First-principles data

[DFT-PBE] ZrGeO4 (Cmmm), (010) surface, 10.0 Å film: CBM depth below vacuum = 6.18 eV
[DFT-PBEsol] Au2Mn (001) (I4/mmm, No. 139), slab thickness = 17.4 Å: calculated band gap = 0.00 eV
[TPSS] D023 zirconium trialuminide (I4/mmm, No. 139): average DOS within approximately ±0.4 eV of the Fermi level = 0.270 states/eV per atom
[MACE-MPA-0 (machine-learned potential)] ditantalum pentoxide (100) (Cmmm, No. 65), slab thickness = 7.7 Å: E_surf = 0.59 J/m²
[PET-OMat-S (machine-learned potential)] Ti4CrFe2Ni (R3m): volume per atom = 13.2 A^3/atom
[PBE0@PBE] rock-salt AgCl (Fm-3m), (001) surface, 16.3 Å film: E_vac − E_VBM = 7.05 eV; vs experimental value: AgCl (Fm-3m): ionisation energy 6 eV (photoemission threshold)
[HSE06@PBE] AgYSe2 (P3m1, No. 156): calculated band gap = 2.63 eV
[BLYP] CoMgGeO4 (Imma, No. 74), neutral Mg_{Co} defect, supercell size: 28 atoms, reference: pure elements (remark: doubtful: it includes the strain energy of another functional's geometry): defect formation enthalpy ΔHf = -4.38 eV
[DFT-PBEsol] alpha-cristobalite SiO2 (P41212): volume per atom = 14.9 A^3/atom; vs experimental value: volume 14.27 Å³/atom (diffraction)
[AM05] AgSr2O4 (001) (I4/mmm, No. 139), slab thickness = 6.2 Å: calculated band gap = 0.00 eV
[MACE-MPA-0 (machine-learned potential)] W3GeSi5 (Fmm2, No. 42): ΔHf = -0.28 eV per atom
[r2SCAN+rVV10] ordered Al0.5In0.25Ga0.25Te0.25Se0.75, two-dimensional crystal (remark: doubtful): CBM depth below vacuum = 3.92 eV
[PBE+D3(BJ)] TiSnS4 (P-3m1, No. 164), As_{S} defect (next to 3 Ti), 25% As doping: calculated energy gap between occupied and unoccupied states = 0.000 eV
[r2SCAN+D3(BJ)] 1T-TiSe2 (P-3m1): a = 3.537 angstrom, lattice constant c = 6.028 angstrom, mass per unit volume = 5.232 g/cm³, mean NN distance = 2.546 angstrom, average interlayer spacing = 6.028 angstrom; vs experimental value: a = 3.535 Å (CdI2 type), density 5.26 g/cm³ (hexagonal)
[DFT-PBE] Nb4C5 (I4/m, No. 87): volume per atom = 12.3 A^3/atom
[PBE+D3(BJ)] ReSnS4 (P-6m2, No. 187) (remark: doubtful: the average over energy may be far from the value at the Fermi level itself, and can even change the other way): average DOS within approximately ±0.4 eV of the Fermi level = 0.342 states/eV per atom
[DFT-PBEsol] tsumgallite (HGaO2), (010) surface plane, slab thickness = 4.5 Å: E_vac − E_VBM = 8.43 eV
[DFT (LDA)] InSbTe3, two-dimensional crystal: calculated band gap = 0.00 eV
[MACE-MPA-0 (machine-learned potential)] Cu3In2AlO6 (C2/m), (100) surface, 21.1 Å film: E_surf = 1.59 J/m²
[DFT (LDA)] NaNCO (11-20) (R3m, No. 160), slab thickness = 5.2 Å: E_vac − E_VBM = 6.19 eV
[HSE06@PBE] Ca4PAsI2 (010) (C2/m, No. 12), slab thickness = 4.4 Å: E_vac − E_VBM = 4.44 eV
[PBE0] ordered ZnS0.5Se0.5 (P3m1, No. 156): calculated maximum gap around the Fermi energy = 3.386 eV, calculated energy gap between occupied and unoccupied states = 3.386 eV
[DFT-r2SCAN] MnP-type nickel monosilicide (001), slab thickness = 8.4 Å (remark: doubtful: it includes the strain energy of another functional's geometry): E_surf = 2.07 J/m²
[PBE+D3] Al2LaGe2 (P-3m1, No. 164), neutral Ge_{Al} defect, -1.5% biaxial strain in the (0001) plane, 45-atom supercell: average DOS within approximately ±0.4 eV of the Fermi level = 0.344 states/eV per atom